First-principles data

According to r²SCAN+U, cubic BaFeO3 (Pm-3m) has a formation energy per atom of -2.16 eV atom⁻¹. At the r²SCAN level, B3AsS6 (R3) shows a cell volume per atom of 28.6 Å³/atom. At the r²SCAN+rVV10 level, MnNi6Ge (Fm-3m) shows a magnetic moment of 0.79 μB/atom. At the r²SCAN+rVV10 level, Ba2NH (P-3m1, #164) shows a cell volume per atom of 22.5 Å³/atom. Measurements on Ba2NH (R-3m) find a volume of 23.97 Å³/atom (293 K, diffraction).